SrPd2Si2 (I4/mmm): theory against experiment

Lattice constant a: expt.: 4.31 Å (X-ray powder diffraction) | calculated: GGA-PBEsol 4.267 Å; r²SCAN 4.308 Å
Lattice constant c: expt.: 9.876 Å (X-ray powder diffraction) | calculated: GGA-PBEsol 9.952 Å; r²SCAN 9.979 Å